Simulation summary

At the optB86b-vdW level, a two-dimensional (2D) nanosheet of tungsten disulfide (WS2) shows a heat of formation of -0.74 eV/atom.

At the PET-MAD-S 1.6 (machine-learned potential) level, ZnLiC12 (P6/mmm, No. 191) shows a heat of formation of -0.01 eV/atom.

At the PBEsol level, nantokite (copper(I) chloride) (-0.75% isotropic strain within the (110) plane) shows a lowest optical-branch frequency at the BZ center (negative for an imaginary mode) of 184.5 1/cm.

According to PBEsol, Si2GeO6 (C222) (+2% uniaxial strain along [100], other dimensions held) (remark: doubtful) has a direction-averaged hole mass m_h (harmonic mean) of 2.829 m0 and a total energy per atom referenced to zero strain of 3.069 meV/atom.

At the PBE level, MgSiO3 (Cm) shows a heat of formation of -2.47 eV/atom. In experiments on MgSiO3 (orthoenstatite, Pbca), the formation enthalpy is -1546.3 kJ/mol (298 K, calorimetry).

At the WC level, Ru9MoNb2 (P4/mmm, No. 123) shows a density of states within about 0.4 eV of the Fermi energy of 1.040 states/eV per atom.

According to Tersoff (force field), Ge2Si (Imm2) (at 2 GPa) (remark: without LO-TO splitting) has a highest phonon wavenumber at q = 0 (without LO–TO splitting) of 457 1/cm.

At the PBEsol level, zirconia (ZrO2) (P42/nmc, No. 137) (+2.4% isotropic strain within the (001) plane) shows an out-of-plane strain ε_⊥ for the (001) orientation of -0.887 %.

According to SevenNet-l3i5 (machine-learned potential), Hf2PbBaO6 (P4/mmm, No. 123) (remark: without LO-TO splitting) has a highest phonon wavenumber at q = 0 (without LO–TO splitting) of 710 1/cm.

At the r2SCAN level, B2PAs (Pm) shows a V/N of 12.7 Å³ per atom.

According to PBE, thallium cadmium triiodide (TlCdI3) (Cmcm, No. 63) (remark: doubtful) has an electron band mass of 1.11 m0.

At the revPBE level, TaHfO4 (R-3m, No. 166) shows a density of states within about 0.2 eV of the Fermi energy of 0.884 states/eV per atom.

At the LDA level, Fe2BiTiO6 (R3, No. 146) shows a density of states within about 0.2 eV of the Fermi energy of 0.817 states/eV per atom, a spin polarisation in the vicinity of the Fermi level of 12.11 % and a max. atomic spin moment m_s of 3.403 μ_B.

According to HSE06@PBE, tetragonal BiOCl (P4/nmm) (+3% uniaxial strain along [110]) has a calculated band gap of 3.56 eV. Measurements on unstrained BiOCl (P4/nmm) find a band gap of 3.46 eV (298 K, indirect, optical absorption).

According to PBEsol, Ga2Zn3Cd3 (Amm2, No. 38) has a heat of formation of 0.11 eV/atom.

At the MEAM (force field) level, NiFe7 (P-6m2, No. 187) shows a bulk modulus B_0 of 175 GPa.

At the rigid-ion Morse (force field) level, Zn2GeSnO6 (R3, No. 146) shows a V/N of 10.4 Å³ per atom.

According to PBE, paraelectric cesium dihydrogen phosphate (+1.5% biaxial strain parallel to (001), zero out-of-plane strain) has a ⟨d_NN⟩ of 1.489 Å, a minimum distance from O to its nearest neighbors of 1.015 Å and a distance from O to its farthest first-shell neighbor of 1.602 Å.

According to revTPSS, PdPtSbBi (P3m1, No. 156) has a density of states within about 0.2 eV of the Fermi energy of 0.531 states/eV per atom and a Fermi-surface average of v_F of 7.267 10⁵ m/s.

At the PBE level, WNb3O8 (P2/m, No. 10) (-2% isotropic strain within the (001) plane) shows a density of states within about 0.4 eV of the Fermi energy of 0.424 states/eV per atom, a total energy per atom referenced to zero strain of 8.494 meV/atom and a direction-averaged in-plane stress σ_ip (positive for tension) of -5.829 GPa.

At the PBEsol level, Hg6S5Se (P-4m2, No. 115) (at the lattice parameters of Cd6S5Se) shows a bulk modulus B_0 of 67 GPa.

According to PBE0, TiSi4C5 (I-4m2, No. 119) has a calculated band gap of 2.47 eV.

According to HSE06@PBE, SnHf2SiO8 (I-4m2, No. 119) (-1.5% isotropic strain within the (001) plane) has a calculated lowest direct band-gap energy E_dir of 5.201 eV.

At the PBEsol level, Pb2Si4CGe5 (P3m1, No. 156) shows a density of states within about 0.4 eV of the Fermi energy of 0.367 states/eV per atom.

At the GW (G0W0 from PBE) level, lithium zirconium nitride (Li2ZrN2) (P-3m1, No. 164) (under uniaxial strain of +3% in the [11-20] direction, other dimensions fixed) shows a calculated band gap of 2.58 eV.

At the rev-vdW-DF2 level, Al4InSc3N8 (R-3m, No. 166) (remark: doubtful: it includes the strain energy of another functional's geometry) shows a heat of formation of -1.43 eV/atom.

According to SCAN, VNb2TaC2 (Cm, No. 8) has a density of states within about 0.2 eV of the Fermi energy of 0.315 states/eV per atom.

According to PBE, ZnB4Ge (Pmmm, No. 47) (external pressure of 9 GPa) has a density of states within about 0.2 eV of the Fermi energy of 0.180 states/eV per atom.

At the r2SCAN+D3(BJ) level, mercury(I) tellurite (Hg2TeO3) (Pma2, No. 28) (external pressure of 1 GPa) shows a unit-cell parameter a of 11.19 Å, a length of lattice vector b of 5.811 Å, a c-axis lattice parameter of 3.454 Å, a theoretical density of 8.529 g cm⁻³, a ⟨d_NN⟩ of 1.999 Å and a minimum distance from O to its nearest neighbors of 1.870 Å. Experimentally, Hg2TeO3 (Pma2) has a = 10.576, b = 5.958, c = 3.749 Å (diffraction, on the paper's own axes). Experimentally, Hg2TeO3 (magnolite, Pma2) at ambient pressure has a density of 8.108 g/cm³ (calculated from X-ray cell).

At the GLLB-SC level, ZnCd4MgTe6 (Cm, No. 8) (+1% isotropic strain within the (001) plane) shows an electron band mass of 0.11 m0.

At the r2SCAN level, L12 Al3Lu (+2% isotropic strain within the (001) plane) (remark: doubtful) shows a Fermi-surface average of v_F of 7.487 10⁵ m/s.

According to PBEsol, TiZrSc4Ba2O12 (Pm, No. 6) (remark: doubtful) has a direction-averaged hole mass m_h (harmonic mean) of 1.741 m0.